GGA-PBE gives Ir an electronic DOS in a window of about ±0.2 eV centered on the Fermi energy of 0.950 states/eV per atom, an average vF of 7.654 10⁵ m/s, a shear modulus (VRH average) of 221.6 GPa, a Young's modulus (Voigt–Reuss–Hill average) of 548.7 GPa, a c11 of 586.0 GPa and a c12 of 230.6 GPa. In experiments on it, the shear modulus is 217 GPa, the Young's modulus is 527 GPa (dynamic), the C11 is 580 GPa (single crystal, 300 K) and the C12 is 242 GPa (single crystal, 300 K).
AM05 gives TaGe [F-43m] an electronic DOS in a window of about ±0.2 eV centered on the Fermi energy of 0.816 states/eV per atom and an average vF of 3.818 10⁵ m/s.